Simulation summary

Formula & Theory & a-axis lattice constant [Å] & Length of lattice vector b [Å] & c [Å] & lab value \\
\hline
orthoferrite ytterbium ferrite & PBE+D3 & 5.458 & 7.424 & 5.205 & a = 5.557, b = 7.57, c = 5.233 Å (diffraction, on the paper's own axes) \\